First-principles data

hexagonal AuZn2Ge (space group #194) / r2SCAN / crystallographic density Dx: 9.547 g cm⁻³ / mean NN distance: 2.588 angstrom / lattice parameter a: 4.554 angstrom / c-axis lattice parameter: 7.753 angstrom / ⟨dNN⟩ (Au site, 11-fold coordination): 2.786 angstrom
trigonal MoTi5C4Si2 (space group #156) / PBEsol / ΔEf: -0.83 eV atom⁻¹
trigonal HfSnS2Te2 (space group #156), +3% uniaxial strain along [11-20] / r2SCAN+D3(BJ) (remark: doubtful: two programs disagree under rVV10) / strain energy: 5.965 meV per atom
tetragonal Na2MgSnSe4 (space group #82), at 0.5 GPa / HISS / theoretical minimum direct band gap: 3.089 eV
rhombohedral Zr2AuC (space group #166) / MACE-MPA-0 (machine-learned potential) / bulk modulus: 149 GPa
tetragonal CoNiRu4 (space group #123) / MACE-MPA-0 (machine-learned potential) / lowest ω_opt(Γ) (< 0 if imaginary): 86.57 cm^-1
orthorhombic NbTi2Mo3 (space group #38) / HSE06 / electronic density of states near the Fermi level (within about 0.2 eV): 0.904 states/eV per atom
monoclinic CdZn2SeTeS (space group #8) / r2SCAN / average electron effective mass: 0.13 m0
SnSi3 (space group P-6m2) / PET-MAD-S 1.6 (machine-learned potential) (remark: without LO-TO splitting) / highest phonon wavenumber at q = 0 (without LO–TO splitting): 474 cm^-1
monoclinic In3AlN3As (space group #6) / r2SCAN / ΔEf: -0.20 eV atom⁻¹
MgZn5O6 (space group P3m1) / DD-PBE0+SOC / theoretical VBM–CBM gap: 3.46 eV
hexagonal V2GaC (space group #194), -1.5% biaxial strain in the (0001) plane / MS-PBEl / electronic density of states near the Fermi level (within about 0.2 eV): 0.570 states/eV per atom / strain energy: 5.359 meV per atom / mean in-plane normal stress in the tension-positive convention: -5.253 GPa
hexagonal MoPt3 (space group #194) / LDA (remark: doubtful: it includes the strain energy of another functional's geometry) / ΔEf: -0.25 eV atom⁻¹
orthorhombic K2InGaH4 (space group #38) / MACE-MPA-0 (machine-learned potential) / bulk modulus: 18 GPa
tetragonal BeMgCd2Te4 (space group #111) / PET-OMAD-S (machine-learned potential) / volume: 30.6 Å³ per atom
tetragonal Pd5Sn7 (space group #107) / HSE03 / theoretical VBM–CBM gap: 0.00 eV
orthorhombic SnTe (space group #62), -1% biaxial strain in the (100) plane / LDA / electronic density of states near the Fermi level (within about 0.2 eV): 0.030 states/eV per atom
tetragonal Co2CuAl (space group #139) / PBEsol / electronic density of states near the Fermi level (within about 0.2 eV): 1.389 states/eV per atom / average band velocity magnitude at EF: 2.170 10⁵ m/s / spin polarization near the Fermi level: -71.81 % / GH: 62.35 GPa / Hill Young's modulus EH: 168.0 GPa / C11: 250.3 GPa
blue gold (AuIn2), +0.8% uniaxial strain along [111] / AM05 / volume: 23.8 Å³ per atom; vs expt.: unstrained AuIn2 (Fm-3m): volume 22.91 Å³/atom (diffraction)
TiSn2Se6 (space group C2/m) / optB88-vdW / electronic density of states near the Fermi level (within about 0.2 eV): 0.326 states/eV per atom
rhombohedral MgZn2In2O6 (space group #160) / r2SCAN / volume: 12.7 Å³ per atom
monoclinic LuAlO3 (space group #11), on the lattice of ScAlO3 / HSE06 / theoretical VBM–CBM gap: 6.49 eV
monoclinic SrSnS2 (space group #8) / r2SCAN / reciprocal of the direction-averaged inverse hole effective mass: 0.163 m0
Mo2GaC (space group C2/m) / HSE06 (remark: without LO-TO splitting) / highest phonon wavenumber at q = 0 (without LO–TO splitting): 648 cm^-1